Simulation summary

Crystal, Symmetry, System, Functional, Remark, Result, lab value
MoB2, #194, -, DFT (PBEsol), -, E_f -0.37 eV per atom, MoB2 (phase not stated): formation enthalpy = -23 kcal/mol (298 K)
TlF, #216, -, DFT (PBE), -, calculated E_gap 3.18 eV, -
cubic WO3, -, "+1.6% uniaxial strain along [001], other dimensions held", SevenNet-l3i5 (machine-learned potential), without LO-TO splitting, top zone-centre optical mode 583 cm-1, -
NbW2Mo2Si10, #69, -0.8% biaxial strain in the (100) plane, PET-OMAD-S (machine-learned potential), -, atomic volume 13.4 Å³/atom, -
bcc Ge, -, at 0.5 GPa, MACE-MPA-0 (machine-learned potential), -, atomic volume 19.4 Å³/atom, Ge (Fd-3m) at ambient pressure: volume = 22.63 Å³/atom (diffraction)
TiTaSi2, R-3m, -, DFT (PBEsol), -, lowest zone-center optical phonon frequency (negative if imaginary) 168.4 cm-1, -
Mn6FeO8, #12, -, PBE+U, -, lattice parameter along the a axis 9.568 Å; unit-cell parameter b 9.423 Å; length of lattice vector c 6.790 Å; β (conventional cell) 134.4 deg, -
ordered Cd0.5Zn0.5F2, #65, at 6 GPa, DFT (PBEsol), -, atomic volume 12.7 Å³/atom, -
InNbO2Te2, #4, +1% uniaxial strain along [001], DFT (PBEsol), -, longest O bond length in the first coordination shell 1.967 Å; avg. transverse strain ε_T -0.177 %, -
MoReSn2S8, #156, +1.5% biaxial strain in the (0001) plane, PBE+D3(BJ), -, atomic volume 20.1 Å³/atom, -
CsSrBr3, #1, at 1 GPa, GW (G0W0@PBE), -, calculated E_gap 6.33 eV, -
ordered Sn0.5Ge0.5Bi2Se4, -, two-dimensional crystal, DFT (r2SCAN), -, lattice parameter along the a axis 4.106 Å; unit-cell parameter b 7.111 Å; mean distance to the closest neighbouring atom 2.825 Å; vertical height h between the lowest and highest atoms 10.95 Å; distance from bismuth to the closest atom in its first coordination shell 2.842 Å; longest Bi bond length in the first coordination shell 3.090 Å, -